| formula | space group | system | theory | remark | result | measured |
|---|---|---|---|---|---|---|
| OsAl₂ | I4/mmm | biaxially strained by -0.8% in the (001) plane | PBE | - | lowest optical phonon at the zone centre (negative if imaginary) 250.6 cm⁻¹ | - |
| YNi2B2C | I4/mmm | - | LAK | - | calculated band gap 0.0 eV | band gap = 0 eV (a metal, no gap) |
| Sb₄NBr | P3m1 | - | optB88-vdW | - | calculated band gap 0.0 eV | - |
| 4H-Ge | - | under biaxial strain of -4.5% in the (0001) plane, other dimensions fixed | GFN1-xTB (tight binding) | - | calculated band gap 0.0 eV | - |
| LuNaSSe | I4₁md | - | PBE+D3 | - | hole mass (harmonic mean over directions) 0.509 m_e | - |
| Fe₂CoPd | P4/mmm | +3% [100]/[001] shear strain | r2SCAN | - | density of states within about 0.2 eV of the Fermi level 0.778 states/eV per atom; mean Fermi velocity 3.574 10⁵ m/s; spin polarisation near the Fermi level -67.97 %; largest spin moment on one atom 3.162 μB; energy relative to the unstrained cell 3.566 meV/atom; shear stress 3.000 GPa | - |
| YScAl2N4 | Cm | - | LDA | - | volume 11 Å³/atom | - |
| PdPtNi6 | Pmm2 | - | PBEsol | - | formation energy 0.0 eV/atom | - |
| BiBa2NbO6 | P4/mmm | - | MACE-MPA-0 (machine-learned potential) | - | volume 16 Å³/atom | - |
| In₃AlP₄ | Amm2 | - | PBE | - | calculated band gap 0.9 eV | In3AlP4 (alloy, P63mc): band gap = 2.05 eV (nanostructure, 300 K, cathodoluminescence) |
| TiBiRu2O6 | R3 | +2% biaxial strain in the (11-20) plane | PBEsol | - | volume 12 Å³/atom | - |
| hexagonal CdS | - | biaxially strained by -1.5% in the (0001) plane | PBE+D3(BJ) | - | calculated smallest direct gap 1.046 eV | unstrained CdS (P63mc): band gap = 2.58 eV (at 1.3 K) |
| RuCu | Pm3̄m | - | PBE | doubtful: it includes the strain energy of another functional's geometry | formation energy 0.5 eV/atom | - |
| Ba₂ZrTiO₆ | Pmm2 | biaxially strained by +2% in the (001) plane | rigid-ion Morse (force field) | doubtful | energy relative to the unstrained cell 11.15 meV/atom; mean in-plane stress, positive in tension 6.156 GPa | - |
| ScB5N6 | P-62m | - | rev-vdW-DF2 | - | formation energy -1.1 eV/atom | - |
| CdGe₂SnTe₅ | P3m1 | at the lattice parameters of CuGe₂SnTe₅ | rev-vdW-DF2 | - | mean distance to the nearest neighbour 2.898 Å; mean distance from the Cd site to its 6 nearest neighbours 2.946 Å | - |
| HoSb | Fm3̄m | - | SevenNet-l3i5 (machine-learned potential) | - | volume 30 Å³/atom | volume = 28.79 Å³/atom (diffraction) |
| Pt₂ZnSn | F4̄3m | under 16 GPa pressure | PBEsol | - | lowest optical phonon at the zone centre (negative if imaginary) 123.8 cm⁻¹ | - |
| orthorhombic perovskite BaTiO₃ | - | uniaxially strained by +2% along [010] | PBE | - | longest distance from Ba to its first shell of neighbours 3.123 Å; mean transverse strain -0.121 % | - |
| ZnSnSSe | Amm2 | under 6 GPa pressure | r2SCAN | - | density of states within about 0.2 eV of the Fermi level 0.225 states/eV per atom; mean Fermi velocity 5.375 10⁵ m/s | - |
| LaSi2TaO8 | I-4m2 | - | PBEsol | - | volume 12 Å³/atom | - |
| B2 ScAg | Pm-3m | - | LDA | - | density of states within about 0.2 eV of the Fermi level 0.829 states/eV per atom; mean Fermi velocity 4.446 10⁵ m/s | - |
| Au₃Ag₄In₅ | Cm | biaxially strained by -1.5% in the (010) plane | r2SCAN | - | volume 20 Å³/atom | - |
| Sn3GeO8 | Pmmm | - | PBE | - | density 6.457 g/cm³; mean distance to the nearest neighbour 2.023 Å | - |